bismuth oxyselenide (space group I4/mmm), +0.75% [001]/[100] shear strain / DFT-LDA (remark: doubtful) / hole mass (harmonic mean over directions) 0.463 m_e; vs observed: unstrained Bi2O2Se (I4/mmm): hole mass 0.3 m_e (single crystal, transverse, ARPES)
ThZrTiO6 (space group Cm), +1.6% uniaxial strain along [100] / r²SCAN+rVV10 / hole mass (harmonic mean over directions) 1.520 m_e / energy relative to the unstrained cell 1.737 meV/atom / uniaxial stress, positive in tension 2.558 GPa
Rb₂LiAuH₆ (space group I4/mmm) / TASK / hole mass (harmonic mean over directions) 0.969 m_e
lead sulphide (space group P6₃mc), (0001) plane strained biaxially by -2% / rev-vdW-DF2 / hole mass (harmonic mean over directions) 0.234 m_e / energy relative to the unstrained cell 3.968 meV/atom / mean in-plane stress, positive in tension -1.060 GPa; vs observed: unstrained PbS (Fm-3m): hole mass 0.1 m_e
SrLa₂RuO₆ (space group R3̄) / r2SCAN meta-GGA (remark: doubtful) / hole mass (harmonic mean over directions) 7.107 m_e
Si₂HCl₅ (space group P2₁/c), external pressure of 1 GPa / vdW-DF2 / hole mass (harmonic mean over directions) 2.496 m_e
SrSnZr₂O₆ (space group R3) / r2SCAN meta-GGA / hole mass (harmonic mean over directions) 1.272 m_e
PbH₃Br (space group Cmc2₁), external pressure of 7.5 GPa / r2SCAN meta-GGA / hole mass (harmonic mean over directions) 0.667 m_e